{"compound": "tetragonal WO3", "space_group": "#129", "system": "biaxial ε_∥ = +1.6%, (001) plane", "method": "DFT (LDA)", "lowest zone-center optical phonon frequency (negative if imaginary) [cm^-1]": -239.2}
{"compound": "orthorhombic Te", "space_group": "#51", "method": "DFT-PBE", "electronic DOS in a window of about ±0.2 eV centered on the Fermi energy [states/eV per atom]": 0.559, "shear modulus (VRH average) [GPa]": 8.83, "Young's modulus E in the Hill approximation [GPa]": 24.27, "Poisson's ratio ν_H in the Hill approximation": 0.374, "isotropic aggregate V_P [km s⁻¹]": 2.600, "shear sound speed (polycrystalline) [km s⁻¹]": 1.165, "experiment": "Te (A8, P3121): shear modulus = 16.7 GPa; Te (P3121): Young's modulus = 41 GPa; Te (P3221): transverse speed of sound = 1.41 km/s (polycrystal, 98% dense, ultrasonic pulse-echo); Te (hexagonal, P3121): Poisson's ratio = 0.33, longitudinal speed of sound = 2610 m/s (293 K)"}
{"compound": "rhombohedral Mg2SSe", "space_group": "#166", "method": "DFT (LDA)", "reciprocal of the direction-averaged inverse hole effective mass [m0]": 0.395}
{"compound": "hexagonal Mo4GaAlC2", "space_group": "#187", "method": "optB88-vdW", "remark": "doubtful: it includes the strain energy of another functional's geometry", "formation energy from the elements [eV atom⁻¹]": -0.16}
{"compound": "rhombohedral Hf2Zr2CN3", "space_group": "#166", "method": "DFT (r2SCAN)", "length of lattice vector a [Å]": 3.240, "unit cell dimension c [Å]": 31.75, "volumetric mass density [g/cm3]": 10.24, "avg. NN distance r_NN [Å]": 2.283}
{"compound": "WSeS", "system": "2D form", "method": "DFT-PBEsol", "avg. NN distance r_NN [Å]": 2.443, "distance between the outermost atomic planes [Å]": 3.243, "length of lattice vector a [Å]": 3.207, "average nearest-neighbor distance at the 6-coordinate W site [Å]": 2.462}
{"compound": "Sc2AlN3", "space_group": "P-3m1", "system": "at 3 GPa", "method": "DFT-PBE", "computed minimum direct band gap [eV]": 1.824}
{"compound": "monoclinic Ga2S3", "method": "PBE+D3(BJ)", "computed minimum direct band gap [eV]": 1.884, "experiment": "band gap = 3.2 eV"}
{"compound": "Si4C3Ge", "space_group": "Amm2", "method": "PET-OMat-S (machine-learned potential)", "V/N [A^3/atom]": 12.8}
{"compound": "TiSnSe4", "space_group": "Imma", "system": "-0.75% biaxial strain in the (001) plane", "method": "PET-MAD-S 1.6 (machine-learned potential)", "V/N [A^3/atom]": 24.7}
{"compound": "tetragonal RuCoAl2", "space_group": "#123", "system": "P4/mmm ordered phase, 67% dissimilar pairs", "method": "DFT-PBEsol", "length of lattice vector a [Å]": 2.891, "unit cell dimension c [Å]": 5.898, "volumetric mass density [g/cm3]": 7.210, "avg. NN distance r_NN [Å]": 2.520}
{"compound": "monoclinic Ir2PtCuAl4", "space_group": "#6", "system": "+2% strain along [100], no Poisson relaxation", "method": "DFT-PBE", "avg. NN distance r_NN [Å]": 2.593, "distance from copper to the closest atom in its first coordination shell [Å]": 2.643, "longest Cu bond length in the first coordination shell [Å]": 2.897}
{"compound": "triclinic BaCa4V5O15", "space_group": "#1", "method": "PBE+U", "length of lattice vector a [Å]": 3.912, "lattice parameter b [Å]": 3.955, "unit cell dimension c [Å]": 19.29}
{"compound": "hexagonal WMoS4", "space_group": "#187", "method": "r2SCAN+D3(BJ)", "computed minimum direct band gap [eV]": 1.648, "experiment": "WMoS4 (alloy, P63/mmc): smallest direct gap = 1.85 eV (photoluminescence)"}
{"compound": "monoclinic Cd6S3Se2Te", "space_group": "#8", "method": "DFT-PBEsol", "V/N [A^3/atom]": 27.4}
{"compound": "tetragonal TaNbCN", "space_group": "#123", "system": "biaxial ε_∥ = -1.2%, (100) plane", "method": "LAK", "electronic DOS in a window of about ±0.2 eV centered on the Fermi energy [states/eV per atom]": 0.383, "mean Fermi velocity ⟨v_F⟩ [10⁵ m/s]": 8.868}
{"compound": "rhombohedral Cu3Zn2", "space_group": "#166", "system": "biaxial ε_∥ = +4.5%, (0001) plane", "method": "DFT-PBE", "V/N [A^3/atom]": 13.7}
{"compound": "B1 NaBr", "system": "biaxial ε_∥ = +1.2%, (001) plane", "method": "PBE+D3(BJ)", "computed energy gap [eV]": 4.19, "experiment": "unstrained NaBr (NaCl structure, Fm-3m): band gap = 7.5 eV"}
{"compound": "CaScSi", "space_group": "P4/nmm", "method": "DFT (r2SCAN)", "electronic DOS in a window of about ±0.2 eV centered on the Fermi energy [states/eV per atom]": 1.092}
{"compound": "rhombohedral NaLiTaNbO6", "space_group": "#146", "system": "biaxial ε_∥ = +1.5%, (11-20) plane", "method": "HSE06@PBE", "computed minimum direct band gap [eV]": 4.998}
{"compound": "monoclinic Ni3In2Bi2", "space_group": "#12", "system": "biaxial ε_∥ = +1.5%, (100) plane", "method": "AM05", "electronic DOS in a window of about ±0.2 eV centered on the Fermi energy [states/eV per atom]": 0.534}
{"compound": "rhombohedral Li2MnV3O8", "space_group": "#160", "method": "PW91", "m_e* [m0]": 1.70}
{"compound": "chalcopyrite ZnSnSb2", "system": "under an applied pressure of 2 GPa", "method": "DFT (LDA)", "computed energy gap [eV]": 0.00, "experiment": "ZnSnSb2 (chalcopyrite, I-42d) at ambient pressure: band gap = 0.4 eV"}
{"compound": "orthorhombic MoCoCu2", "space_group": "#38", "system": "under uniaxial strain of +3% in the [100] direction", "method": "DFT-PBE", "net spin moment [μ_B/atom]": 0.10}